Computed values

1. trigonal Ag$_{2}$Au$_{7}$ in #162: r²SCAN ρ 16.84 g/cc, ⟨d$_{NN}$⟩ 2.901 angstrom, a 5.038 angstrom, cell parameter along the c axis 7.154 angstrom, mean distance d$_{avg}$ of the 12 nearest atoms from the Ag site 2.904 angstrom
2. Li2CaAsP in Fmm2, Fmm2 order: PET-OMat-S (machine-learned potential) bulk modulus 47 GPa
3. HfMn2As2 in I4/mmm: PBEsol+DMFT largest local d moment surviving at long times in the paramagnet 0.445 μB, highest instantaneous on-site magnetic moment of the d electrons 1.935 μB, quasiparticle mass enhancement 1.460
4. tetragonal In$_{2}$SbAs in #115, under uniaxial strain of +1% in the [110] direction: PBEsol computed bandgap energy 0.00 eV [measured: InAs0.50Sb0.50 (alloy, zinc blende, F-43m): band gap 0.11 eV (film, 5 K, magneto-infrared transmission)]
5. Pb2Sn3O8 in C2/m: revTPSS V/N 15.5 Å³ per atom
6. monoclinic RuSnSr$_{2}$O$_{6}$ in #12: optB88-vdW total magnetic moment per atom 0.20 μB per atom
7. N-Nb$_{2}$O$_{5}$, biaxial ε$_{∥}$ = +1.5%, (100) plane: HSE06 V/N 14.2 Å³ per atom [measured: unstrained Nb2O5 (C2/c): volume 11.91 Å³/atom (diffraction)]
8. trigonal MgP$_{2}$O$_{6}$ in #162: r²SCAN conduction-band effective mass 0.46 m₀
9. monoclinic TaPCl in #8, biaxial ε$_{∥}$ = +2%, (001) plane: r2SCAN+D3(BJ) largest Ta–ligand distance in the first coordination shell 2.720 angstrom, ε$_{⊥}$ (normal to the (001) plane) -1.561 %
10. rhombohedral ZnMgSe$_{2}$ in #160, biaxial ε$_{∥}$ = +1.6%, (10$\bar{1}$0) plane: HSE06 V/N 25.2 Å³ per atom
11. monoclinic PdGeS$_{3}$ in #12: ωB97X onset energy of strong light absorption (abs. coeff. 10/μm) 7.721 eV, reflectance at 589 nm 12.99 %, 589 nm refractive index 2.127, extinction coefficient k at 589 nm 0.000, 193 nm refractive index 2.522, extinction coefficient k at 193 nm 0.000
12. P3-VNaS$_{2}$, under uniaxial strain of +2% in the [11$\bar{2}$0] direction: SevenNet-0 (machine-learned potential) (remark: not the ground state) strain energy 1.116 meV/atom, longitudinal stress in uniaxial tension (+) or compression (−) 0.994 GPa
13. C6H8N2O2 in P21/c, at 2 GPa: rVV10 directionally averaged hole effective mass (harmonic mean) 2.323 m₀
14. Ta4IrAg3 in Pmmm: PBEsol min. optical phonon freq. at Γ (imag. as negative) 80.72 1/cm
15. ZnWO4 in I41/a: vdW-DF2 (remark: doubtful: it includes the strain energy of another functional's geometry) formation energy per atom -2.25 eV atom⁻¹ [measured: ZnWO4 (monoclinic, P2/c): formation enthalpy -1273.8 kJ/mol, or -2.2003 eV/atom (298 K)]
16. tetragonal Zn$_{4}$KAs$_{3}$ in #123: optPBE-vdW formation energy per atom -0.30 eV atom⁻¹
17. wurtzstannite SnZnCu$_{2}$S$_{4}$, at a pressure of 4 GPa: PBEsol optical transition energy (median) 4.134 eV
18. Ba2TiO2S2 in P21/m: vdW-DF-C09 computed E$_{g}$ (direct) 2.543 eV
19. orthorhombic FeIr$_{3}$ in #63, biaxial ε$_{∥}$ = +1%, (001) plane: PBEsol+DMFT largest local d moment surviving at long times in the paramagnet 1.079 μB, highest instantaneous on-site magnetic moment of the d electrons 2.130 μB, quasiparticle mass enhancement 1.567
20. rhombohedral PtBa$_{3}$O$_{4}$ in #167: PET-OMat-S (machine-learned potential) min. optical phonon freq. at Γ (imag. as negative) -145.7 1/cm
21. GaLuO3 in P2/m: SCAN0 computed E$_{g}$ (direct) 4.335 eV
22. hexagonal CdCaOS in #186, under uniaxial strain of +1.5% in the [0001] direction: HSE06 computed E$_{g}$ (direct) 2.742 eV
23. W2IrRh3Al2 in Cmmm: HSE06 computed bandgap energy 0.00 eV
24. orthorhombic CrBrI$_{2}$ in #63: r2SCAN+rVV10 (remark: not the ground state) directionally averaged hole effective mass (harmonic mean) 1.475 m₀, largest local spin magnetic moment μ$_{spin}$ 3.040 μB, relative energy E$_{rel}$ (reference: Ama2 structure) -4.95 meV/atom